Computed values

Within DFT-PBEsol, AgCo4 (space group No. 87) is found to have a density ρ of 9.814 g/cm3, a ⟨dNN⟩ of 2.419 Å, an a-axis lattice constant of 5.673 Å, a lattice parameter c of 3.614 Å and an average Ag-site bond length (12 nearest neighbors) of 2.570 Å.

C7Si6Sn (space group No. 44) was studied in evGW0@r2SCAN, where its computed Eg (direct) equals 1.691 eV.

In the lab, ZnS (P63mc) shows a volume of 19.81 Å³/atom (diffraction). Within PET-OMat-S (machine-learned potential), wurtzite zinc sulphide (space group No. 186) is found to have an average volume per atom of 20 Å^3/atom.

Within PBEsol+U, yttrium iodide (YI3) (space group No. 176) (on the lattice of NpI3) is found to have a lowest zone-centre optic mode frequency (negative when imaginary) of 50.65 1/cm.